Simulation summary

gamma-Si3N4
functional: PBE
shear modulus G: 247.5 GPa
Young's modulus E: 579 GPa
expt.: shear modulus = 148 GPa (γ, spinel, nanoindentation), Young's modulus = 583.8 GPa (cubic spinel (gamma), ceramic, Brillouin scattering)

YPd2 (space group Fd-3m)
functional: r2SCAN
shear modulus G: 44.3 GPa
Young's modulus E: 119 GPa

Fe3BO6 (space group Pnma)
functional: r2SCAN+U
shear modulus G: 94.1 GPa
Young's modulus E: 244 GPa

La2AsTe (space group R-3m), no spin
functional: r2SCAN
shear modulus G: 35 GPa
Young's modulus E: 90 GPa